Computed values

We ran MACE-MPA-0+D3(BJ) (machine-learned potential) on AlIn2P2As [#156] and found that its heat of formation is -0.25 eV per atom.
When zinc blende ZnS (under +3.6% shear between [001] and [110]) is calculated with HSE06@PBE, the calculated electronic band gap is 3.28 eV. When unstrained ZnS (β, F-43m) is measured, the band gap is 3.6 eV (0 K).
We ran PBEsol on a sheet of HfS3 (hafnium trisulfide) and found that its ionisation energy is 5.85 eV.
We ran HSE06@PBE on LaGe2TaO8 [#119] and found that its calculated electronic band gap is 4.83 eV.
When MoSSe [#187] is calculated with PBE+D3(BJ), the a-axis length is 3.210 Å, the lattice parameter c is 12.39 Å, the mass density is 6.217 g/cm^3 and the mean nearest-neighbour (NN) spacing is 2.464 Å.
We ran MACE-MPA-0 (machine-learned potential) on AlGaInN3 [#44] and found that its heat of formation is -0.61 eV per atom.
When TaScBa2O6 [#25] is calculated with PBE, the heat of formation is -3.16 eV per atom.
When scheelite-type KO4I is calculated with PBE (remark: without LO-TO splitting), the highest-frequency Γ mode without LO–TO splitting is 809 cm-1.
When InHgLa6C2 [#123] is calculated with PBEsol, the electronic density of states near the Fermi level (within about 0.2 eV) is 0.980 states/eV per atom.
When CuNa2Si2O6 [#14] is calculated with PBE, the mean Si-site bond distance (CN = 3) is 1.649 Å.
We ran vdW-DF-C09 on β-silicon nitride (P63 before optimization) and found that its volume per atom is 10.6 Å³/atom. In the lab, it shows a volume of 10.39 Å³/atom (200 K, diffraction).
When tetragonal silver niobate ((001) plane strained biaxially by -2%) is calculated with PBEsol, the E_strained − E_unstrained is 11.59 meV/atom and the average in-plane stress (tensile positive) is -7.598 GPa.
When MgSnO3 [Pm-3m] is calculated with PBE, the calculated electronic band gap is 0.81 eV. When MgSnO3 (phase not stated) is measured, the optical gap is 3.38 eV (film, direct allowed, spray-deposited from 1:1 Mg:Sn solution, annealed at 500 C, Tauc plot).
When AlB2As3 [#36] (under an applied pressure of 16 GPa) is calculated with PBE, the electronic density of states near the Fermi level (within about 0.4 eV) is 0.070 states/eV per atom.
We ran PBE on MnS (manganese sulfide) [#36] (under +4.5% shear between [100] and [010]) and found that its magnetization M is 0.00 μB/atom.
When ScIn2AlN4 [P-42m] is calculated with PBE, the polycrystalline shear modulus in the Voigt-Reuss-Hill approximation is 58.17 GPa, the Young's modulus E in the Hill approximation is 153.5 GPa, the C11 is 195.4 GPa, the C12 is 118.9 GPa and the C13 is 118.7 GPa.
We ran PBEsol on t-zirconia (ε_[110] = +1.2%, uniaxial) and found that its a-axis length is 3.603 Å, its lattice parameter c is 5.168 Å, its mass density is 6.101 g/cm^3, its mean nearest-neighbour (NN) spacing is 2.081 Å, its minimum first-shell coordination distance d_min of Zr is 2.081 Å and its distance from Zr to its farthest first-shell neighbor is 2.081 Å. In the lab, unstrained ZrO2 (P42/nmc) shows a = 3.596, c = 5.177 Å (diffraction). In the lab, unstrained ZrO2 (tetragonal, P42/nmc) shows a density of 6.09 g/cm³ (ceramic, Y2O3-stabilised).
We ran PBEsol on IrLiCs2C6N6 [#225] (under biaxial strain of +3.6% in the (001) plane, other dimensions fixed) and found that its E_strained − E_unstrained is 7.165 meV/atom and its average in-plane stress (tensile positive) is 1.595 GPa.
We ran r²SCAN+D3(BJ) on ordered Hf0.5Zr0.25Ti0.25O2 [#160] and found that its directional harmonic mean hole mass ⟨1/m_h*⟩⁻¹ is 0.745 m_e.
We ran LDA on Pt6Ge2Si [#189] (ε_[1-100] = -1%, uniaxial) and found that its a-axis length is 6.545 Å, its lattice parameter c is 3.539 Å, its mass density is 16.87 g/cm^3, its mean nearest-neighbour (NN) spacing is 2.459 Å, its minimum first-shell coordination distance d_min of Ge is 2.430 Å and its distance from Ge to its farthest first-shell neighbor is 2.740 Å.
When rock salt yttrium antimonide (under an applied pressure of 4.5 GPa) is calculated with PBEsol, the electronic density of states near the Fermi level (within about 0.2 eV) is 0.149 states/eV per atom, the melting point is 2244 K and the average v_F is 7.904 10⁵ m/s. In the lab, YSb (Fm-3m) at ambient pressure shows a melting point of 2583 K (congruent melting).
When ordered In0.6Al0.4As [#119] (with the lattice vectors of In3Al2P5) is calculated with PBEsol, the mean nearest-neighbour (NN) spacing is 2.458 Å and the mean As-site bond distance (CN = 4) is 2.475 Å.
We ran PBEsol on Ni3PdSi4 [#6] ((001) plane strained biaxially by +0.75%) and found that its distance from Pd to its farthest first-shell neighbor is 2.751 Å and its relative change in the (001) interplanar spacing is -0.709 %.
When ordered Rb0.5Li0.5TaO3 [#25] (ε_[100] = -1%, uniaxial) is calculated with PET-OMAD-S (machine-learned potential), the volume per atom is 12.7 Å³/atom.
When TiSi3O8 [#65] ((100) plane strained biaxially by -0.8%) is calculated with LDA, the directional harmonic mean hole mass ⟨1/m_h*⟩⁻¹ is 1.524 m_e.
We ran HSE06@PBE on ordered Sn0.25Ge0.25Si0.5O2 [#10] and found that its calculated electronic band gap is 4.02 eV.
We ran r2SCAN on WZrSe2Te2 [P3m1] (on the lattice of WMoSe2Te2) and found that its calculated electronic band gap is 0.00 eV.
When Ge2C3 [#160] is calculated with PBEsol, the mass density is 5.455 g/cm^3, the mean nearest-neighbour (NN) spacing is 1.798 Å, the a-axis length is 2.885 Å, the lattice parameter c is 45.93 Å and the average first-shell bond length around the Ge site is 1.907 Å.
We ran r2SCAN on rock salt niobium carbide [#225] and found that its volume per atom is 11.4 Å³/atom. When it is measured, the volume is 11.16 Å³/atom (diffraction).
We ran GFN1-xTB (tight binding) on SnGeSi4 [#156] and found that its C44 is 27.50 GPa, its Poisson's ratio (Hill) is 0.309, its empirically predicted hardness H_V is 4.780 GPa, its aggregate compressional wave velocity V_P is 5.699 km s⁻¹, its polycrystalline transverse sound velocity is 2.998 km s⁻¹ and its Debye temperature from elastic constants is 346.7 K.
We ran PET-OMAD-S (machine-learned potential) on ordered Cd0.5Zn0.5S [#115] (with the lattice vectors of CdZnSe2) and found that its min. optical phonon freq. at Γ (imag. as negative) is 74.83 cm-1.
When Sn2PbP2 [P-4m2] is calculated with SCAN (remark: doubtful: it includes the strain energy of another functional's geometry), the heat of formation is 0.21 eV per atom.